Simulation summary

| compound | space group | lab value | theory | remark | result |
|---|---|---|---|---|---|
| PtRu2Sc3 | P4/mmm | - | MACE-MPA-0 (machine-learned potential) | - | atomic volume 17 Å3/atom |
| Ga2NdSb | P4/mmm | - | DFT-PBEsol | doubtful | average Fermi velocity 1.781 10⁵ m/s |
| AuRbTeSe2 | C2/c | - | DFT (r2SCAN) | - | calculated lowest direct bandgap 1.492 eV |
| hexagonal tungsten carbide | - | C33 972 GPa (single crystal, ultrasonic pulse-echo), C44 328 GPa (single crystal, ultrasonic pulse-echo), Poisson's ratio 0.22 (hexagonal), longitudinal speed of sound 6900 m/s, transverse speed of sound 4.4 km/s (ceramic, 98.5% dense, sound velocity measurement), Debye temperature 493 K (hexagonal, calorimetric, computed per mole of metal atoms only, low-temperature specific heat) | DFT-PBEsol | - | elastic stiffness coefficient c33 987.9 GPa; elastic stiffness coefficient c44 320.6 GPa; Voigt-Reuss-Hill Poisson ratio ν_VRH 0.209; isotropic aggregate V_P 7.151 km/s; polycrystalline transverse sound velocity 4.340 km/s; Debye characteristic temperature from elastic data 655.8 K |